Simulation summary

With DFT-r2SCAN, we obtain for BaMg₆Ag₄ [P-6m2] a modulus of elasticity in shear of 12 GPa and an E of 33 GPa. With the study of a defect (r2SCAN, along one configuration coordinate), we obtain for Zn_Si in α-trisilicon tetranitride a FWHM of the defect emission band at room temperature of 0.66 eV and a HR factor of the defect of 8.1. Calculations on In₄GeS₃ [I4/mmm] with DFT-r2SCAN yield a calculated density of 5.89 g/cm³, an E_compound − E_competing phases of 102 meV atom⁻¹, a cohesive energy per atom of 3.22 eV per atom and a density of states at the Fermi level of 0.24 per eV per atom. Calculations on 2H-CuScO2 [P63/mmc] with DFT-r2SCAN yield a mean atomic volume of 13 Å³ per atom. When it is measured, the volume is 12.79 Å³/atom (250 K, diffraction). With r2SCAN+U ΔSCF, scaled to measurement, we obtain for monoclinic dibarium magnesium disilicate an est. first 4f-to-5d transition energy of Ce(III) in absorption of 3.85 eV. Calculations on the Sr₂NbO₄ (100) surface [Cmce] with DFT-r2SCAN yield an E_vac − EF of 2.9 eV. With DFT-r2SCAN, we obtain for W5Si3 [I4/mcm] a K0 of 272 GPa. Calculations on LaNi₂B₂ [C2/c] with DFT-r2SCAN yield a mean atomic volume of 13 Å³ per atom. Calculations on CsU₃O₉ [P6/mmm] with DFT-r2SCAN (remark: the magnetic order is undecided) yield a maximum local magnetic moment of 0.30 μB, a magnetic polarization J of 0.05 T, an unsigned degree of spin polarisation at EF of 100 % and a magnetic energy difference ΔE = E_other − EFM (lowest-energy other order) of 0.0 meV per magnetic atom. With r2SCAN+rVV10, we obtain for Ni5SbTe2 [I4/mmm] a modulus of elasticity in shear of 32 GPa and an E of 79 GPa. Calculations on YZnSn2 [P4/nmm] with DFT-r2SCAN yield a mean atomic volume of 23 Å³ per atom. With DFT-r2SCAN, we obtain for the CaPdF₆ (01-12) surface [R-3] a surface energy σ of 0.4 J/m^2. Calculations on MgAl₂H₈ (magnesium aluminium hydride) [P-3m1] with r2SCAN+rVV10 yield an E_f of -0.1 eV per atom. As measured, it has a formation enthalpy of -70.6 kJ/mol, or -0.06652 eV/atom (powder, 298.15 K, calorimetry). With DFT-r2SCAN, we obtain for Pt5CdSi [P4/mmm] a calculated density of 16.69 g/cm³, an E_compound − E_competing phases of 16 meV atom⁻¹, a cohesive energy per atom of 5.35 eV per atom and a density of states at the Fermi level of 0.62 per eV per atom. Calculations on Ba3Ge2B6O16 [P-1] with DFT-r2SCAN yield an O₂ release energy of 5.80 eV per molecule and a first-step weight loss due to O₂ release of 7.3 %. With DFT-r2SCAN, we obtain for the (010) surface of Mn8Ni9Al18Bi [C2/m] a surface energy σ of 1.4 J/m^2. Calculations on BaNpO4 [Pbcm] with the RPA on the spins' coupling (on r2SCAN+U's orbitals) (remark: too small to rank the orders) yield a RPA ferromagnetic stabilization energy of 2 meV per magnetic atom. Calculations on RbTlSe₃ [P2₁/c] with r2SCANh yield a calculated minimum direct energy gap of 1.77 eV, a calculated E_gap with SO coupling of 1.74 eV, a calculated density of 4.78 g/cm³ and an E_compound − E_competing phases of 42 meV atom⁻¹. With DFT-r2SCAN, we obtain for 2H-BaNiO3 [P63/mmc] a calculated density of 6.13 g/cm³ and a cohesive energy per atom of 5.00 eV per atom. Calculations on Ta (elemental tantalum) [Im-3m] (NSP calculation) with DFT-r2SCAN yield a calculated density of 16.65 g/cm³, a cohesive energy per atom of 7.95 eV per atom and a density of states at the Fermi level of 1.225 per eV per atom. In the lab, Ta (Im-3m) shows a density of 16600 kg/m³ (at STP) and a cohesive energy of 186.8 kcal/mol, or 8.1 eV per atom (298 K). With DFT-r2SCAN, we obtain for the cubic Laves phase NdIr₂ (311) surface an E_vac − EF of 3.7 eV. With r2SCAN+rVV10, we obtain for CdBi₂ [Pnnm] a calculated density of 9.63 g/cm³, an E_compound − E_competing phases of 77 meV atom⁻¹, a cohesive energy per atom of 2.06 eV per atom and a density of states at the Fermi level of 0.47 per eV per atom. Calculations on LuMoO₃ [Pnma] with r2SCAN+U yield a calculated density of 8.80 g/cm³. Calculations on CaGeO₃ (calcium metagermanate) [Cmcm] with DFT-HSE06 yield a calculated minimum direct energy gap of 4.62 eV and a calculated E_gap with SO coupling of 4.62 eV. Calculations on Cs₂BeTe₂ [Ibam] with r2SCAN+rVV10 yield a calculated density of 4.50 g/cm³, an E_compound − E_competing phases of -37 meV atom⁻¹ and a cohesive energy per atom of 3.09 eV per atom. Calculations on La₁₁V₄O₂₆ [P-1] with r2SCAN+U yield a modulus of elasticity in shear of 41 GPa and an E of 106 GPa. With DFT-r2SCAN, we obtain for Cu2HfSe3 [C2/m] a K0 of 54 GPa. With DFT-r2SCAN, we obtain for V3Mo2O12 [Pbcn] a K0 of 82 GPa. With r2SCAN+U, we obtain for Ca₃Fe₂Re₂O₁₂ [P1] a maximum local magnetic moment of 3.52 μB, a magnetic polarization J of 0.00 T and a magnetic energy difference ΔE = E_other − EFM (lowest-energy other order) of -6 meV per magnetic atom. Calculations on Ti₄Ta₂Nb₅ [P-1] with DFT-r2SCAN yield an E_f of 0.0 eV per atom. With DFT-r2SCAN, we obtain for the HfTi₄N₄ (101) surface [C2/m] an E_vac − EF of 3.0 eV. With DFT-r2SCAN, we obtain for Cr₃Si (trichromium silicide) [Pm-3n] (NSP calculation) an E_f of -0.2 eV per atom. Measurements on Cr3Si (Pm-3n) find a formation enthalpy of -30 kcal/mol (298 K).